Re3B (Cmcm), at 3 GPa | PBE | density of states within about 0.2 eV of the Fermi energy: 0.552 states/eV per atom
InBi3Te3 (R3m, #160), ε_biax = +3% in the (0001) plane | optB88-vdW (remark: doubtful: the average over energy may be far from the value at the Fermi level itself, and can even change the other way) | density of states within about 0.2 eV of the Fermi energy: 0.336 states/eV per atom
ZrTi2V2N5 (Immm, #71), ε_biax = +1% in the (001) plane | PBE | density of states within about 0.2 eV of the Fermi energy: 0.626 states/eV per atom | E(ε) − E(0): 3.154 meV atom⁻¹ | direction-averaged in-plane stress σip (positive for tension): 5.151 GPa
CoPt (Pm-3m, #221) | r2SCAN | density of states within about 0.2 eV of the Fermi energy: 0.790 states/eV per atom | DOS spin polarization near EF: -79.98 % | maximum local spin moment: 2.171 Bohr magnetons [experimental value: CoPt (P4/mmm): ordered moment 1.7 μB (powder, for Co, neutron diffraction)]